Experiment gives CsLu7S11 (Cmce) a volume of 25.13 Å³/atom (293 K, diffraction).
Q: What does r2SCAN+D4 give for CsLu7S11 [Cmce, No. 64]?
A: The V/N is 25 Å³ per atom.

Experimentally, Zr3N4 (I-43d) has a = 6.74 Å (powder).
Task: estimate the r2SCAN+D4 result for c-Zr3N4.
Answer: lattice parameter a 6.757 Å

Task: estimate the r2SCAN+rVV10 result for Ti3O5(OH)2 [C2/m, No. 12].
Answer: E_f -2.7 eV per atom

Measurements on GeS (Pnma) find an electronic permittivity of 14.8 (along c).
Task: estimate the r2SCAN+rVV10 with independent particles and HSE06's gap result for orthorhombic GeS [Pnma] (on the r2SCAN+rVV10 structure).
Answer: high-frequency dielectric constant 10.3

Q: What does revPBE give for BaV6O11 [P63/mmc, No. 194]?
A: The lattice parameter a is 5.865 Å and the c-axis length is 13.430 Å.

When RbC8 (Fddd) is measured, the Debye temperature is 361.9 K (calorimetric, low-temperature calorimetry).
Q: What does r2SCANh give for stage-1 RbC8?
A: The Debye temperature is 768 K.

When Zn (P63/mmc) is measured, the shear modulus is 37.9 GPa, the Young's modulus is 105 GPa (hcp), the Poisson's ratio is 0.249 (hcp, polycrystal, 293 K), the C11 is 159 GPa (single crystal), the C12 is 34.2 GPa (single crystal, 298 K, adiabatic) and the C13 is 53 GPa (single crystal, 300 K).
Task: estimate the r2SCAN+D3 result for hcp Zn [P63/mmc, No. 194].
Answer: effective isotropic shear modulus μ 49.4 GPa, isotropic Young's modulus 125 GPa, isotropic Poisson's ratio 0.268, C11 213 GPa, C12 53.3 GPa and C13 73.4 GPa

Experimentally, Ba2SmInTe5 (Cmc21) has a volume of 35.76 Å³/atom (153 K, diffraction).
Q: What does DFT-PBEsol give for Ba2SmInTe5 [Cmc21, No. 36]?
A: The V/N is 35 Å³ per atom.

Experimentally, CuSO4·5H2O (P-1) has a = 5.968, b = 6.096, c = 10.637 Å (single crystal, 100 K, single-crystal X-ray diffraction, on the paper's own axes).
Task: estimate the r2SCAN+U+rVV10 result for CuSO4·5H2O [P-1, No. 2].
Answer: lattice parameter a 5.956 Å, lattice parameter b 6.019 Å, c-axis length 10.435 Å, interaxial angle alpha 77.10 °, angle β between lattice vectors a and c 82.51 ° and unit-cell parameter γ 72.40 °

As measured, Ga2SnGeS6 (Fdd2) has a = 7.229, b = 45.366, c = 11.607 Å (298 K, diffraction, on the paper's own axes).
Task: estimate the HSE06+D3 result for Ga2SnGeS6 [Fdd2, No. 43] (remark: D3 may have made this false; it relaxed far from the starting structure).
Answer: lattice parameter a 7.158 Å, lattice parameter b 45.031 Å and c-axis length 11.456 Å

Task: estimate the DFT-HSE06 result for Eu2W3O12 [C2/c, No. 15].
Answer: calculated band gap E_g 3.3 eV

When SiP (Cmc21) is measured, the volume is 20.64 Å³/atom (293 K, diffraction).
Task: estimate the optB88-vdW result for o-SiP.
Answer: V/N 21 Å³ per atom

In experiments on CaAl2Si2O7(OH)2·H2O (Cmcm), the volume is 8.89 Å³/atom (296 K, diffraction).
Q: What does r2SCANh give for CaAl2Si2O7(OH)2·H2O [Cmcm]?
A: The V/N is 9 Å³ per atom.

In experiments on SrH2 (Pnma), a = 6.361, b = 3.857, c = 7.303 Å (293 K, diffraction, on the paper's own axes).
Q: What does DFT-r2SCAN give for orthorhombic SrH2?
A: The lattice parameter a is 6.346 Å, the lattice parameter b is 3.844 Å and the c-axis length is 7.297 Å.

Experiment gives Cu3SbSe3 (Pnma) an optical gap of 0.95 eV (roughly, from a Tauc plot for an indirect gap, at room temperature, by optical absorption, on a powder).
Task: estimate the r2SCAN+D3 result for Cu3SbSe3 [Pnma, No. 62].
Answer: calculated band gap E_g 0.7 eV

Task: estimate the optB86b-vdW result for Ce3Ga3Ge2O10S3 [P-62c, No. 190].
Answer: V/N 16 Å³ per atom

In experiments on CuBr (F-43m), the zone-centre LO phonon is 20.7 meV (zincblende, 4 K).
Q: What does BLYP give for γ-CuBr [F-43m, No. 216]?
A: The NAC-corrected ω_max at Γ is 129 cm⁻¹ and the ω_LO(Γ) is 129 cm⁻¹.

As measured, TbInO3 (P63cm) has a = 6.319, c = 12.295 Å (hexagonal YMnO3 type).
Task: estimate the vdW-DF2 result for h-TbInO3.
Answer: lattice parameter a 6.478 Å and c-axis length 12.600 Å

Experiment gives Nb3Al (Pm-3n) a formation enthalpy of -77 kJ/mol (powder, 298 K, Knudsen effusion vapour pressure).
Q: What does rVV10 give for A15 Nb3Al [Pm-3n]?
A: The E_f is -0.2 eV per atom.

Q: What does revPBE+D3 give for weissbergite (TlSbS2) [P-1] (remark: D3 may have made this false)?
A: The E_f is -0.4 eV per atom.

In experiments on Cu3Sn (Cmcm), the volume is 14.29 Å³/atom (293 K, diffraction).
Q: What does revPBE give for epsilon-Cu3Sn [Cmcm, No. 63]?
A: The V/N is 15 Å³ per atom.

Task: estimate the r2SCAN-L result for TiNi austenite.
Answer: spin magnetic moment μ_S on the titanium atom 0.00 Bohr magnetons and spin magnetic moment μ_S on the nickel atom 0.00 Bohr magnetons

Q: What does r2SCAN+rVV10 give for RbFeMo2O8 [P-3m1, No. 164] (remark: the highest of several in any direction; with HSE06's ε∞)?
A: The ω_LO(Γ) is 970 cm⁻¹.

Task: estimate the BLYP result for bismoclite (BiOCl) (remark: it relaxed far from the starting structure; the highest polar mode's).
Answer: transverse optical phonon frequency at the Γ point 483 cm⁻¹